DFT results

Task: estimate the rVV10 result for Y2Pt2Ga3 in C2/m.
Answer: electronic density of states near the Fermi level (within about 0.2 eV) 0.625 states/eV per atom

Task: estimate the r2SCAN+D3(BJ) result for Sn4S5Se2Te in P3m1.
Answer: average volume per atom 24.9 Å³ per atom

Task: estimate the hybrid DFT (HSE06) result for BaSr3O8 in Fmmm (-3% uniaxial strain along [001]).
Answer: average volume per atom 15.7 Å³ per atom

Q: What does MACE-MPA-0 (machine-learned potential) give for CoPd<sub>2</sub>Cu<sub>4</sub> intermetallic in R3m?
A: The formation enthalpy is 0.03 eV atom⁻¹.

Task: estimate the DFT-PBEsol result for rock-salt uranium monoarsenide.
Answer: lattice constant a 5.685 angstrom, ρ<sub>calc</sub> 11.31 g cm⁻³ and average nearest-neighbour interatomic distance 2.842 angstrom
Measurements on UAs (Fm-3m) find a = 5.779 Å (NaCl type) and a density of 10.77 g/cm³ (face-centred cubic).

Task: estimate the rVV10 result for the iron antimonide Fe<sub>2</sub>Sb<sub>3</sub> in R-3c (-0.75% biaxial strain in the (0001) plane).
Answer: electronic density of states near the Fermi level (within about 0.2 eV) 0.788 states/eV per atom, near-E<sub>F</sub> spin polarization -14.65 % and maximum site-projected spin moment 0.740 Bohr magnetons

Q: What does HSE12s+SOC give for Sr4Au3Sb in I4/mmm (-1% biaxial strain in the (001) plane)?
A: The electronic density of states near the Fermi level (within about 0.2 eV) is 0.433 states/eV per atom, the strain energy per atom is 1.518 meV/atom and the average in-plane normal stress (+ tensile, − compressive) is -0.839 GPa.

Q: What does DFT (r2SCAN) give for TiAgCu<sub>2</sub> intermetallic in Pmm2 (on the lattice of CoAgCu2) (remark: doubtful)?
A: The electronic density of states near the Fermi level (within about 0.2 eV) is 0.369 states/eV per atom.

Task: estimate the MACE-MPA-0 (machine-learned potential) result for the silver hafnium niobium carbide AgHfNbC in P2/m.
Answer: Hill-averaged shear modulus G<sub>H</sub> 54.31 GPa, Young's modulus (Voigt–Reuss–Hill average) 141.4 GPa, Poisson's ratio (Voigt–Reuss–Hill average) 0.302, polycrystalline longitudinal sound velocity 4.350 km s⁻¹, transverse sound velocity v<sub>t</sub> of the polycrystalline aggregate 2.317 km s⁻¹ and Debye temperature from elastic constants 305.5 K

Q: What does DFT (r2SCAN) give for the iron manganese silicide Fe<sub>5</sub>MnSi<sub>2</sub> in P-4m2 (remark: doubtful: it relaxed to a cell whose proportions differ from the given one's by over 8%)?
A: The formation enthalpy is -0.21 eV atom⁻¹.

Task: estimate the r2SCAN+rVV10 result for W<sub>3</sub>ZrSSe<sub>7</sub> in Cm.
Answer: average distance from the W site to its 6 nearest neighbors 2.563 angstrom

Task: estimate the N12 result for Ba2MnZn2As2O2 in I4/mmm (spins ferromagnetic) (remark: doubtful: it includes the strain energy of another functional's geometry).
Answer: formation enthalpy -1.20 eV atom⁻¹

Q: What does optPBE-vdW give for the bismuth selenide Bi<sub>4</sub>Se<sub>3</sub> in C2/m?
A: The average volume per atom is 32.9 Å³ per atom.
As measured, Bi4Se3 (R-3m) has a volume of 30.08 Å³/atom (diffraction).

Task: estimate the PET-OMat-S (machine-learned potential) result for the zirconium platinum ruthenium silicide Zr<sub>2</sub>PtRu<sub>3</sub>Si<sub>4</sub> in P-4m2 (remark: without LO-TO splitting).
Answer: highest Γ-point phonon frequency 477 cm^-1

Q: What does PET-OMat-S (machine-learned potential) give for CoPt<sub>3</sub>Ni<sub>4</sub> intermetallic in Imm2?
A: The lowest q = 0 optical phonon frequency ν<sub>opt</sub> (minus sign if imaginary) is 90.49 cm^-1.

Q: What does DFT (r2SCAN) give for PtAg in R-3m?
A: The electronic density of states near the Fermi level (within about 0.2 eV) is 0.618 states/eV per atom and the average Fermi velocity is 5.845 10⁵ m/s.